According to PET-MAD-S 1.6 (machine-learned potential), BiMgK [P4/nmm] has a minimum optical phonon frequency ω_min at the Γ point (imaginary modes negative) of 60.41 cm⁻¹, a direction-averaged lattice contribution to the thermal conductivity at 300 K of 2.887 W m⁻¹ K⁻¹, an in-plane (⊥ c) lattice thermal conductivity at 300 K of 3.782 W m⁻¹ K⁻¹, a lattice thermal conductivity parallel to c (300 K) of 1.098 W m⁻¹ K⁻¹ and a direction-averaged lattice contribution to the thermal conductivity at 300 K with every element isotopically pure of 2.921 W m⁻¹ K⁻¹. Measurements on it find a thermal conductivity of 0.929 W/(m K) (single crystal, along c, 300 K, steady-state heater and sink) and a thermal conductivity of 3.4 W/(m K) (single crystal, in the basal plane, 300 K, steady-state heater and sink).
According to optB88-vdW, Cu3Au-type PbPt₃ has a minimum optical phonon frequency ω_min at the Γ point (imaginary modes negative) of 74.98 cm⁻¹.
At the GGA-PBEsol level, Zr3Pd4As4 [I-42m] (on the lattice of Zr3Pd4Sb4) shows a minimum optical phonon frequency ω_min at the Γ point (imaginary modes negative) of 84.23 cm⁻¹.
At the PET-OMat-S (machine-learned potential) level, Ta2Si3C4Ge [I-4m2] shows a minimum optical phonon frequency ω_min at the Γ point (imaginary modes negative) of 49.55 cm⁻¹.